Computed values

According to r²SCAN+rVV10, monoclinic NiC2N2SeS (space group No. 8) (uniaxially strained by +3% along [010]) has a maximum atom-resolved spin moment of 1.470 μB, a strain energy of 1.951 meV atom⁻¹ and a uniaxial stress (tension positive) of 1.236 GPa.
According to DFT (PBEsol), triclinic WMnO4 (space group No. 2) (remark: not the ground state; doubtful: two programs disagree under PBEsol) has a maximum atom-resolved spin moment of 4.095 μB. When WMnO4 (P2/c) is measured, the ordered moment is 4.6 μB (for Mn, at a low temperature, by neutron powder diffraction, on a polycrystal).
At the DFT (r2SCAN) level, MnTiF6 (space group Fm-3m) (+2% uniaxial strain along [111]) shows a maximum atom-resolved spin moment of 4.409 μB, a strain energy of 0.812 meV atom⁻¹ and a uniaxial stress (tension positive) of 0.858 GPa.
According to DFT (r2SCAN), Ti2FeZn3 (space group R-3m) has a maximum atom-resolved spin moment of 2.587 μB.
At the rVV10 level, monoclinic OsHBr6 (space group No. 12) (at p = 2 GPa) shows a maximum atom-resolved spin moment of 1.363 μB.
At the HISS level, Cu2FeI4 (space group I-42m) shows a maximum atom-resolved spin moment of 3.700 μB.
At the DFT (r2SCAN) level, rhombohedral BiFeO3 (space group R3c) (+2% biaxial strain in the (10-10) plane, other dimensions held) shows a maximum atom-resolved spin moment of 3.892 μB, a strain energy of 6.578 meV atom⁻¹ and an avg. in-plane stress (+ = tension) of 3.926 GPa. Experimentally, unstrained BiFeO3 (perovskite, R3c) has an ordered moment of 3.7 μB (for Fe, neutron diffraction).
At the HISS level, MnPbSeTe (space group P4mm) (remark: not the ground state) shows a maximum atom-resolved spin moment of 4.641 μB.
According to mTASK, tetragonal MoCs2OBr5 (space group No. 107) (biaxial ε_∥ = +3%, (001) plane) has a maximum atom-resolved spin moment of 1.052 μB.
According to LDA+U, AgNi2AlO4 (space group I-42m) has a maximum atom-resolved spin moment of 1.591 μB.
According to WC, tetragonal SnMnSr2O6 (space group No. 87) (biaxial ε_∥ = +1.2%, (001) plane) has a maximum atom-resolved spin moment of 2.638 μB.
According to HISS, MgV2Br6 (space group C2/m) (remark: not the ground state) has a maximum atom-resolved spin moment of 2.742 μB.